{"formula": "Co₃Ni", "sg": "#187", "case": "+1% biaxial strain in the (0001) plane", "xc": "DFT-LDA", "volume [Å³/atom]": 10.2}
{"formula": "Zr₂TiWSi₄", "sg": "#6", "case": "+0.75% biaxial strain in the (001) plane", "xc": "PET-OMat-S (machine-learned potential)", "volume [Å³/atom]": 16.2}
{"formula": "BaTi2SnO6", "sg": "P4/mmm", "xc": "SevenNet-0 (machine-learned potential)", "volume [Å³/atom]": 12.7}
{"formula": "AlB4NP4", "sg": "R3m", "case": "at 5 GPa", "xc": "SG4", "volume [Å³/atom]": 11.0}
{"formula": "InGaBi₂", "sg": "#12", "xc": "r2SCAN meta-GGA", "volume [Å³/atom]": 28.4}
{"formula": "Hf₄Pd₄TlInSb₂", "sg": "#82", "xc": "DFT (PBEsol)", "volume [Å³/atom]": 20.7}
{"formula": "Ba₂BiInS₅", "sg": "#36", "xc": "HSE06 hybrid DFT", "volume [Å³/atom]": 27.5, "experimental value": "volume = 27.36 Å³/atom (293 K, diffraction)"}
{"formula": "CaMgHg2Zn3S7", "sg": "Cm", "case": "at 1 GPa", "xc": "PET-MAD-S 1.6 (machine-learned potential)", "volume [Å³/atom]": 22.8}
{"formula": "In₂Ga₂P₃Sb", "sg": "#8", "case": "-3% biaxial strain in the (010) plane", "xc": "MACE-MPA-0 (machine-learned potential)", "volume [Å³/atom]": 25.1}
{"formula": "GdCuAl₄Ge₂", "sg": "#166", "xc": "SevenNet-l3i5 (machine-learned potential)", "volume [Å³/atom]": 19.3}
{"formula": "ZrMoGaC", "sg": "#156", "xc": "r2SCAN meta-GGA", "volume [Å³/atom]": 14.9}
{"formula": "rubidium lead triiodide", "sg": "#167", "xc": "PET-OMat-S (machine-learned potential)", "volume [Å³/atom]": 49.2}